First-principles data

crystal, space group, case, functional, remark, result, measured
In2Sc4AlN7, Imm2, -, GGA-PBE, -, lattice constant a 3.192 Å; cell length b 4.565 Å; lattice constant c 22.27 Å; ρ 5.470 g/cm^3; mean nearest-neighbor separation 2.212 Å, -
Cd2SSe, P3m1, on the lattice of Hg2SSe, PBEsol0, -, theoretical E_gap 2.03 eV, -
Cs2Sr8Si3S5, "Fmm2, no. 42", -, MACE-MPA-0 (machine-learned potential), -, ΔH_f -0.96 eV atom⁻¹, -
W2SSe3, "P3m1, no. 156", -0.5% uniaxial strain along [1-100], PBE+D3(BJ), -, lattice constant a 3.236 Å; lattice constant c 12.63 Å; ρ 9.200 g/cm^3; mean nearest-neighbor separation 2.491 Å; smallest first-neighbour distance of sulfur 2.415 Å; maximum distance from S to its first-shell neighbors 2.419 Å, -
AlRuO3, "Pm-3m, no. 221", -, MACE-MPA-0 (machine-learned potential), not the ground state, atomic volume 9.8 Å3/atom, -
GeSi3O8, "P321, no. 150", P321 order with 12% unlike pairs, rigid-ion Morse (force field), -, atomic volume 17.5 Å3/atom, -
HfSi, Cmmm, -, GGA-PBEsol, -, ρ 10.04 g/cm^3; mean nearest-neighbor separation 2.719 Å; lattice constant a 3.864 Å; lattice constant c 3.827 Å; mean distance d_avg of the 12 nearest atoms from the Hf site 2.910 Å, "HfSi (FeB type, Pnma): density = 10.27 g/cm³"
Sc3InAl2N6, "P4mm, no. 99", +0.8% biaxial strain in the (001) plane, GGA-PBE, -, "E_strain 1.446 meV/atom; average in-plane normal stress (+ tensile, − compressive) 2.615 GPa", -
OsSbS, "P21/c, no. 14", -, HSE06, -, theoretical E_gap 1.92 eV, "band gap = 1.2 eV (thermal gap, from data above 700 K, resistivity vs temperature)"
ScGaN2, P3m1, -, RPBE, doubtful: it includes the strain energy of another functional's geometry, total-energy difference E − E(ordered P-3m1) 2.962 meV/atom, -
ZrNi4Zn, "F-43m, no. 216", -, AM05, -, DOS near E_F (about ±0.2 eV) 0.611 states/eV per atom, -
V2O5 (vanadium(V) oxide), "Pmmn, no. 59", -, PET-OMAD-S (machine-learned potential), doubtful: it relaxed to a cell whose proportions differ from the given one's by over 8%, atomic volume 12.8 Å3/atom, volume = 12.65 Å³/atom (diffraction)
WMoSe2Te2, "P-6m2, no. 187", +0.5% biaxial strain in the (0001) plane, LDA, -, electron effective mass m* 0.47 mₑ, -
ZrHfCN, Cm, -, SCAN, -, DOS near E_F (about ±0.2 eV) 0.225 states/eV per atom, -
ScGe2SbTe5, "P3m1, no. 156", -, r²SCAN, doubtful: it includes the strain energy of another functional's geometry, ΔH_f -0.43 eV atom⁻¹, -
WMoS4, Cc, -, PBE0@PBE, -, theoretical minimum direct band gap 2.354 eV, "Mo0.5W0.5S2 (alloy, 2H, P63/mmc): smallest direct gap = 1.94 eV (80 K, reflectance spectroscopy)"
TiVO4, "I-4m2, no. 119", -, GGA-PBE, -, ΔH_f -2.67 eV atom⁻¹, -
CaGa2, P63/mmc, -, GGA-PBEsol, -, DOS near E_F (about ±0.2 eV) 0.126 states/eV per atom, -
Cd6HgTe7, "R3m, no. 160", +1.5% uniaxial strain along [0001], RPBE, -, theoretical E_gap 0.32 eV, -
Ba3HfTi2O9, "Pmm2, no. 25", +0.8% biaxial strain in the (001) plane, GGA-PBE, -, atomic volume 13.9 Å3/atom, -
VNbO4, "I-4m2, no. 119", -2.25% uniaxial strain along [001], GGA-PBE, -, lattice constant a 3.907 Å; lattice constant c 9.623 Å; ρ 4.698 g/cm^3; mean nearest-neighbor separation 1.990 Å; smallest first-neighbour distance of oxygen 1.987 Å; maximum distance from O to its first-shell neighbors 2.045 Å, -
SiGe, "Ama2, no. 40", -, LDA, -, atomic volume 21.1 Å3/atom, -
ZrSi2-type hafnium disilicide, -, -, LDA, -, DOS near E_F (about ±0.2 eV) 0.208 states/eV per atom, -
TaV2MoCN3, "P3m1, no. 156", +1.2% biaxial strain in the (0001) plane, GGA-PBEsol, -, density of states at the Fermi level 0.282 states/eV per atom, -